DFT results

We ran DFT-r2SCAN on strontium trisulfide in P4̄2₁m, #113 and found that its magnetic moment is 0.00 μ_B/atom. We ran DFT-r2SCAN on a (1 2 1)-oriented surface of marcasite-type osmium dinitride and found that its WF is 4.87 eV. We ran a learned potential, on slabs that it relaxed and DFT didn't on NiTa₃S₆ in P6₃22, #182 and found that its mean surface energy γ of the equilibrium morphology (slabs relaxed by ML force field, not by DFT) is 1.10 J/m², its relative area of the predominant {hkl} family on the equilibrium crystal shape (ECS), from MLIP-optimized slabs without DFT reoptimization is 37 %, its equilibrium crystal shape (ECS) flatness (slabs relaxed by ML potential, not DFT) is 1.97, its elongation of the Wulff polyhedron based on surface slabs relaxed by a machine-learned force field instead of DFT is 1 and its Wulff particle sphericity Ψ (surface slabs relaxed by a machine-learning force field, not DFT) is 0.88. We ran VASP (PBEsol with hybrid band edges) on InSe–20% GaSe solid solution with 10^15 cm⁻³ Cd doping, grown at 650 °C (anion share 0.78) (remark: in holes, at the solubility limit) and found that its common logarithm of the doping limit per cubic centimetre is 15.96. When antiperovskite Ca₃AuN (compare: mixture) is calculated with BEEF-vdW against the same mixture, the reaction energy for formation from competing phases with the BEEF-vdW functional is 7 meV atom⁻¹. When ErNiIn₂ in Cmcm, #63 is calculated with DFT-r2SCAN, the formation enthalpy is -0.52 eV per atom. When Ca₃Bi₂Cl₁₂ in P312, #149 is calculated with r2SCAN+rVV10, the formation enthalpy is -2.03 eV per atom. We ran DFT-r2SCAN on NpNiBN in P4/nmm, #129 and found that its formation enthalpy is -1.02 eV per atom. We ran DFT-r2SCAN on ScInS2 in R-3m and found that its calculated minimum vertical gap between the valence and conduction bands is 1.53 eV. When Al2O3: the α-Al2O3(0001) surface with 1 Cl, 1 F and 2 H added, and 1 O removed, structure 90b3b6 is calculated with DFT-r2SCAN, the energy change from the start is -1.41 eV. When KSi2(NH)(NH2)N2 in P21 is calculated with r2SCAN+rVV10, the density is 2.43 g/cc, the energy relative to competing phases is 26 meV atom⁻¹ and the cohesion energy is 4.52 eV per atom. When KPt in P63/mmc is calculated with DFT-PBE, the density is 6.03 g/cc, the energy relative to competing phases is 121 meV atom⁻¹, the cohesion energy is 3.22 eV per atom and the density of states at the Fermi energy is 0.50 per eV per atom. We ran DFT-PBE on YNiSi in Pnma and found that its formation enthalpy is -0.83 eV per atom. We ran VASP (PBE) on 20 um 2H-GaP with 4E15/cm3 doping (remark: an upper limit) and found that its decimal logarithm of the current density due to tunnelling at breakdown is -20 A/cm². We ran RPBE on a (0 0 1)-oriented surface of Ca₂SmNi₂ in C2/m, #12 (remark: on (001), nearest to Ca) and found that its dissociative adsorption barrier of gas-phase N₂ (RPBE) is 0.03 eV. We ran DFT-r2SCAN on cubic sodium sulfide and found that its self-trapped hole level depth is 1.41 eV and its energy gain upon hole self-trapping is 0.33 eV. When NaAlTe2 in I4/mcm is calculated with r2SCAN+rVV10, the formation enthalpy is -0.81 eV per atom. When a (3 3 1)-oriented surface of LiPt₂Sn in Fm3̄m, #225 is calculated with DFT-PBE, the surface energy is 0.82 J/m². We ran r2SCAN+rVV10 on CsMo2As2 in I4/mmm and found that its volume per atom is 24.0 Å^3/atom. When Y₂Te₂S in Immm, #71 is calculated with DFT-HSE06, the calculated band gap E_g is 0.62 eV. When 400 °C-grown Ge with 10^18/cm³ Al doping is calculated with VASP (PBEsol with hybrid band edges), the common logarithm of the number of holes per cubic centimeter is 18.00, the acceptor level measured from the valence-band edge is 0.00694 eV and the chemical potential excess over saturation is -0.486 eV. We ran HSE06+D3 on BaCdI₄ in C2/c, #15 and found that its volume per atom is 39.5 Å^3/atom. We ran r2SCAN+rVV10 on B19 VPt and found that its volume per atom is 14.2 Å^3/atom. In experiments on VPt (P4/mmm), the volume is 14.08 Å³/atom (diffraction). When YAgTe2 in Pnma is calculated with r2SCAN+rVV10, the magnetic moment is 0.00 μ_B/atom.